First-principles data

hexagonal close-packed Ru, at 9 GPa; DFT (PBEsol); average volume per atom 13.0 Å^3/atom [experiment: Ru (P63/mmc) at ambient pressure: volume 13.57 Å³/atom (diffraction)]
Al in Fm-3m, at 15 GPa; DFT (PBEsol); D(E) averaged from about 0.2 eV below to about 0.2 eV above EF 0.346 states/eV per atom; avg. Fermi velocity vF 14.67 10⁵ m/s; Drude ħω_p (rms average over x, y and z) 12.38 eV; orientation-averaged ρλ product 5.144 10⁻¹⁶ Ω m² [experiment: Al (Fm-3m) at ambient pressure: plasma energy 14.8 eV, product of resistivity and mean free path 7.6 10⁻¹⁶ Ω m² (single crystal, by Fuchs' model, residual resistivity against thickness)]
HfAu2Al in Fm-3m; TPSS (remark: doubtful: it includes the strain energy of another functional's geometry); heat of formation -0.50 eV atom⁻¹
AlB2-type TiB2 in P6/mmm, +2.4% uniaxial strain along [1-100]; DFT (PBE) (remark: without LO-TO splitting); ω_max(Γ) 859 cm⁻¹